With r2SCAN, we obtain for PbBiO2Cl (Cmcm) a total magnetic moment per atom of 0.0 μB per atom.
With r2SCAN, we obtain for DySnZr (No. 139) (remark: 4f moments left out) a total magnetic moment per atom of 0.5 μB per atom.
Calculations on brownmillerite-type Al₂Ca₂O₅ with r²SCAN+rVV10 yield a total magnetic moment per atom of 0.0 μB per atom.
With r2SCAN, we obtain for ZnSiN2 (I-42d) a total magnetic moment per atom of 0.0 μB per atom.
Calculations on HfTa₂Te₆ (No. 12) with optB86b-vdW yield a total magnetic moment per atom of 0.0 μB per atom.
Calculations on Al2SeO6 (P42/mnm) with HSE06 yield a total magnetic moment per atom of 0.0 μB per atom.
Calculations on Heusler GeMnNi₂ (No. 225) with r2SCAN yield a total magnetic moment per atom of 1.1 μB per atom.
Calculations on AgCl₆IrK₂ (No. 164) with r²SCAN+rVV10 yield a total magnetic moment per atom of 0.0 μB per atom.
With r2SCAN, we obtain for Ca₂P₂Se₆ (No. 14) a total magnetic moment per atom of 0.0 μB per atom.
With r²SCAN+U, we obtain for MgFeSiO4 (Pnma) a total magnetic moment per atom of 0.0 μB per atom.
With r²SCAN+rVV10, we obtain for Pb₆Se₅ (No. 12) a total magnetic moment per atom of 0.0 μB per atom.
With r2SCAN, we obtain for Ba2N2Br (C2/c) (remark: the magnetic order is undecided) a total magnetic moment per atom of 0.0 μB per atom.
Calculations on MgSb2Te4 (R-3m) with r2SCAN yield a total magnetic moment per atom of 0.0 μB per atom.
With r²SCAN+rVV10, we obtain for La₂PbSe₄ (No. 122) a total magnetic moment per atom of 0.0 μB per atom.
Calculations on Cl₆MnNb (No. 148) with r²SCAN+U yield a total magnetic moment per atom of 0.0 μB per atom.
Calculations on orthorhombic InS (Pnnm) with HSE06+D3 yield a total magnetic moment per atom of 0.0 μB per atom.
Calculations on Bi₃RbRh (No. 11) with r²SCAN+rVV10 yield a total magnetic moment per atom of 0.0 μB per atom.
With r2SCAN, we obtain for GaNiTi (No. 189) (remark: the magnetic order is undecided) a total magnetic moment per atom of 0.0 μB per atom.
Calculations on V2Al3 (C2/m) with r2SCAN yield a total magnetic moment per atom of 0.0 μB per atom.
With HSE06, we obtain for Ca₂O₈Zr₃ (No. 12) a total magnetic moment per atom of 0.0 μB per atom.
Calculations on As₂OSe₂ (No. 2) with r²SCAN+rVV10 yield a total magnetic moment per atom of 0.0 μB per atom.
With r2SCAN, we obtain for Sc₂Si (No. 62) a total magnetic moment per atom of 0.6 μB per atom.
With r2SCAN, we obtain for B₂FeMn (No. 11) a total magnetic moment per atom of 1.0 μB per atom. In the lab, B2FeMn (alloy, Pnma) shows a saturation moment per atom of 0.6816 μB (magnetometry).
With optB86b-vdW, we obtain for otavite (CCdO₃) (No. 167) a total magnetic moment per atom of 0.0 μB per atom.